Simulation summary

compound & space group & case & method & remark & result & measured \\
\hline
NiCoCa4O6 & C2/m & - & rigid-ion Morse (force field) & doubtful: it relaxed to a cell whose proportions differ from the given one's by over 8% & bulk modulus 113 GPa & - \\
WMgCa2O6 & P21/c & - & r²SCAN & - & volume 12 Å³ per atom & volume = 11.60 Å³/atom (293 K, diffraction) \\
Zn4CdS3Se2 & I-4m2 & - & HSE & - & theoretical band gap 2.4 eV & - \\
Mo2W3Nb2 & R-3m & neutral W on the Mo site, 28-atom cell & r²SCAN & - & density of states within about 0.4 eV of the Fermi level 0.441 states/eV per atom & - \\
Cu3KRb2P2 & R-3m & - & PET-OMAD-S (machine-learned potential) & - & formation energy -0.3 eV per atom & - \\
Ga2FeY8 & C2/m & - & WC & - & density of states within about 0.4 eV of the Fermi level 1.022 states/eV per atom & - \\
CoRh2Te4 & - & (001) film, about 12 Å thick (on the ordered crystal's own axes) & r²SCAN & - & density of states within about 0.2 eV of the Fermi level 0.570 states/eV per atom; spin polarisation near the Fermi level 0.44 %; largest spin moment on one atom 1.347 μB & - \\
Ir8Pt & C2/m & - & GGA-PBEsol & - & density of states within about 0.4 eV of the Fermi level 0.989 states/eV per atom & - \\
Al2GaP2Sb & Imm2 & - & r²SCAN & - & lattice constant a 4.029 Å; lattice constant b 4.031 Å; lattice constant c 17.06 Å & - \\
NiMnCl6 & P-31m & neutral interstitial H atom, 24-atom cell, from the pure elements & r²SCAN & doubtful: it includes the strain energy of another functional's geometry & formation energy -0.4 eV & - \\
Ni2PtFe4Mn & Cm & (010)-oriented surface, 5.4 Å film & GGA-PBEsol & - & density of states within about 0.2 eV of the Fermi level 0.915 states/eV per atom; spin polarisation near the Fermi level -49.43 %; largest spin moment on one atom 3.995 μB & - \\
PdPtLa2Mg4 & Amm2 & (010)-oriented surface, 10.7 Å film & r²SCAN & - & mean distance to the nearest neighbour 2.780 Å; distance between the film's outermost nuclei 8.727 Å; shortest distance between two atoms 2.655 Å & - \\
ordered In0.875Ga0.125Se & - & neutral Ga on the Se site (site 3 of 4) in a sheet, 32-atom cell & GGA-PBEsol & doubtful & theoretical widest gap near the Fermi level 0.310 eV & - \\
NiPt2Ti3Ge3 & Imm2 & - & vdW-DF3-opt1 & - & theoretical band gap 0.7 eV & - \\
SiN & Pnnm & - & vdW-DF2 & - & theoretical band gap 2.0 eV & - \\
Pt2VTa5 & P-4m2 & Pd at the Pt position, 1 in 8 & r2SCAN+D3(BJ)-ATM & doubtful: it includes the strain energy of another functional's geometry & substitution energy 1.2 eV & - \\
Al3NbTi2 & Cmmm & neutral Ti vacancy defect, 36-atom cell & r²SCAN & - & mean outward shift of the defect site's first shell of neighbours -0.019 Å; largest shift of a host atom 0.081 Å & - \\
Nb3CN2 & R32 & - & HISS & - & density of states within about 0.4 eV of the Fermi level 0.276 states/eV per atom & - \\
IrCs3H6 & Fm-3m & (110)-oriented surface, 6.3 Å film & HSE & - & theoretical smallest direct gap 2.415 eV & - \\
VNaF4 & P21/c & - & GGA-PBEsol & - & volume 13 Å³ per atom & - \\
ZnPdZrMg & F-43m & (110)-oriented surface, 13.7 Å film & r²SCAN & - & surface energy 1.5 J/m² & - \\
Pb2NaO6I & P21/c & P at the O position (site 1 of 3), 1 in 24 & HSE & - & theoretical widest gap near the Fermi level 1.513 eV; theoretical gap between filled and empty levels 1.299 eV; net spin moment of the cell 1 μB; largest spin moment on one atom 0.414 μB & - \\
Ga3ZnLa & I4mm & neutral Zn self-interstitial, 25-atom cell, from the pure elements & r²SCAN & - & formation energy 3.0 eV & - \\
GeSi13 & Cm & - & GGA-PBEsol & - & theoretical widest gap near the Fermi level 0.448 eV; theoretical gap between filled and empty levels 0.448 eV & - \\
VSi2O6 & C2/c & (001)-oriented surface, 7.5 Å film & HSE12s & doubtful: this k-mesh is coarse for a metal & work function 6.7 eV & - \\
CsH2AsO4 & Fdd2 & Cl substituting for O (site 1 of 2), 1 in 16 & HSE & - & theoretical widest gap near the Fermi level 2.302 eV; theoretical gap between filled and empty levels 1.910 eV; net spin moment of the cell 1 μB; largest spin moment on one atom 0.171 μB & - \\
ordered AlAs0.125Sb0.875 & P3m1 & - & DD-r2SCANH & - & theoretical widest gap near the Fermi level 1.120 eV; theoretical gap between filled and empty levels 1.120 eV & - \\
CrK3H6 & Fm-3m & (110)-oriented surface, 11.9 Å film & GGA-PBEsol & - & ionization potential 3.4 eV & - \\
TiSe2O6 & R3 & Bi at the Ti position, 1 in 4 & r2SCAN+D3(BJ) & - & lattice constant a 4.904 Å; mean distance from the doped site to its 6 nearest neighbours 2.277 Å; change in volume per atom 3.470 % & - \\
AlTiLaGe2 & I-4m2 & W at the Ti position, 1 in 5 & GGA-PBEsol & - & substitution energy 1.8 eV & - \\
AlZnRhIr & F-43m & (110)-oriented surface, 4.2 Å film & r2SCAN+SOC & - & density of states within about 0.2 eV of the Fermi level 0.792 states/eV per atom & - \\
ZrHfS2Se2 & - & Te at the S position (next to 2 Hf and 1 Zr) in a sheet, 1 in 12 & GGA-PBEsol & doubtful & electron affinity 5.1 eV & - \\